Q: What does OFR2 give for monoclinic VSnS₂Se₂ [Pm] (pressure: 6 GPa)?
A: The net magnetization is 0.17 μB/atom.

Task: estimate the DFT-HSE06 result for tetragonal Fe2B [I4/mcm] (at 8 GPa).
Answer: net magnetization 1.68 μB/atom
Measurements on Fe2B (I4/mcm) at ambient pressure find a saturation moment per atom of 1.27 μB (extrapolated to 0 K).

Q: What does HSE12 give for tetragonal Co₄NiPd₃Si₄ [I4̄2m]?
A: The net magnetization is 0.49 μB/atom.

Task: estimate the DFT (LDA) result for trigonal PbRuTeO₆ [P312] (pressure: 2.5 GPa).
Answer: net magnetization 0.22 μB/atom

Q: What does DFT-PBEsol give for monoclinic LaRuCo₂ [C2/m] (remark: doubtful: it relaxed to a cell whose proportions differ from the given one's by over 8%)?
A: The net magnetization is 0.62 μB/atom.

Q: What does rev-vdW-DF2 give for Cr2AlC [C2/m]?
A: The net magnetization is 0.34 μB/atom.

Task: estimate the DFT (LDA) result for Gd3RbK2S6 [C2/m].
Answer: net magnetization 1.75 μB/atom

Q: What does PBEsol+SOC give for tetragonal YCuMnGe₂ [I4̄m2]?
A: The net magnetization is 0.62 μB/atom.

Q: What does LDA+U give for orthorhombic manganese(II) oxide [Cmc2₁] ((001) plane strained biaxially by -2%)?
A: The net magnetization is 0.00 μB/atom.

Task: estimate the DFT-r2SCAN result for MnCrB2 [Amm2].
Answer: net magnetization 0.71 μB/atom

Q: What does DFT-r2SCAN give for orthorhombic CoAu₅ [Cmmm] (remark: not the ground state)?
A: The net magnetization is 0.33 μB/atom.

Q: What does r2SCAN+SOC give for tetragonal Ni₂RhAl [P4/mmm]?
A: The net magnetization is 0.29 μB/atom.

Q: What does DFT-PBEsol give for tetragonal CaRuO₄ [I4₁/a] (+1% biaxial strain parallel to (001), zero out-of-plane strain)?
A: The net magnetization is 0.00 μB/atom.

Task: estimate the HSE06+D3(BJ) result for triclinic VZr₂Se₃S₃ [P1].
Answer: net magnetization 0.11 μB/atom

Q: What does DFT-HSE06 give for trigonal TiPtS₂Te₂ [P3m1]?
A: The net magnetization is 0.04 μB/atom.

Q: What does vdW-DF-C09 give for tetragonal FeCoSn₄ [I422]?
A: The net magnetization is 0.34 μB/atom.

Q: What does AM05 give for monoclinic Rh₂Co₃Ni [C2/m]?
A: The net magnetization is 1.13 μB/atom.

Task: estimate the PBEsol+SOC result for tetragonal MnPd₅P [P4/mmm].
Answer: net magnetization 0.63 μB/atom
In the lab, it shows a saturation moment per atom of 0.5714 μB (anti-CeCoIn5-type tetragonal, powder, 2 K, isothermal magnetization).

Task: estimate the DFT (LDA) result for cubic BaSrCaFeSe₆ [F4̄3m].
Answer: net magnetization 0.25 μB/atom

Q: What does DFT-PBEsol give for tetragonal HfMnRu₂ [P4/mmm]?
A: The net magnetization is 0.83 μB/atom.

Q: What does TM give for TaCrSiC3 [P3m1] (on the lattice of TaMoSiC3)?
A: The net magnetization is 0.33 μB/atom.

Q: What does PBEsol+SOC give for orthorhombic WCo₂ [Immm]?
A: The net magnetization is 0.28 μB/atom.

Task: estimate the LDA+SOC result for rhombohedral Mo₂TiTe₆ [R3̄] (keeping the Hf₂TiTe₆ lattice).
Answer: net magnetization 0.00 μB/atom

Task: estimate the DFT-PBEsol result for tetragonal TaAuNi₂ [I4/mmm] (keeping the TaRhNi₂ lattice).
Answer: net magnetization 0.00 μB/atom